{"formula": "CuRhS2", "sg": "P3m1", "xc": "DFT (r2SCAN)", "mass density [g/cm3]": 5.92, "energy relative to competing phases [meV atom⁻¹]": 96, "crystal binding energy relative to isolated atoms [eV atom⁻¹]": 4.22}
{"formula": "LuAcS₃", "sg": "Pnma", "xc": "DFT (r2SCAN)", "heat of formation [eV atom⁻¹]": -2.48}
{"formula": "Si₂H₆S", "sg": "I4₁md", "xc": "r2SCAN+D4", "mass density [g/cm3]": 0.60}
{"formula": "Yb₃AsN", "sg": "Pm3̄m", "xc": "DFT (r2SCAN)", "heat of formation [eV atom⁻¹]": -1.29}
{"formula": "2H-BaCoO3", "sg": "P63/mmc", "case": "double counting: following, kelvin: 600", "xc": "PBEsol+DMFT at 600 K", "magnetic-ion contribution to the states at the poorer edge of the DMFT gap (0 if there is no gap or a wide band sets it) [%]": 0.0}
{"formula": "LaMgAg", "sg": "P6̄2m", "xc": "DFT (r2SCAN)", "mass density [g/cm3]": 5.70, "energy relative to competing phases [meV atom⁻¹]": -26, "crystal binding energy relative to isolated atoms [eV atom⁻¹]": 3.11, "DOS at EF [per eV per atom]": 1.04}
{"formula": "AgRuO₃", "sg": "R3̄c", "xc": "DFT (r2SCAN)", "computed minimum vertical gap between the valence and conduction bands [eV]": 0.44}
{"formula": "URhGa₂", "sg": "Cmcm", "xc": "DFT (r2SCAN)", "heat of formation [eV atom⁻¹]": -0.61}
{"formula": "EuTiO₃Br", "sg": "C2/m", "xc": "the Hubbard-I limit (on PBEsol, with multiplets scaled to measurement)", "ECT (VB → 4f) [eV]": 2.9, "Ln valence from DFT+Hubbard-I": 3}
{"formula": "phosphorus trichloride (PCl₃)", "sg": "Pnma", "xc": "r2SCAN+rVV10", "mass density [g/cm3]": 2.09, "energy relative to competing phases [meV atom⁻¹]": -95, "crystal binding energy relative to isolated atoms [eV atom⁻¹]": 2.74}
{"formula": "NbV₂O₆", "sg": "P4₂/mnm", "xc": "DFT (r2SCAN)", "DOS at EF [per eV per atom]": 0.302}
{"formula": "Au3Cd3Sn7", "sg": "P3m1", "xc": "DFT (r2SCAN)", "magnetic moment per atom [μB per atom]": 0.00}